How well do first-principles methods describe Heusler NdAu2In?

### Volume
| source | value | notes |
|---|---|---|
| expt. | 21.71 Å³/atom | diffraction |
| r2SCAN+rVV10 | 21.92 Å³/atom | calculated |
| r²SCAN | 22.27 Å³/atom | calculated |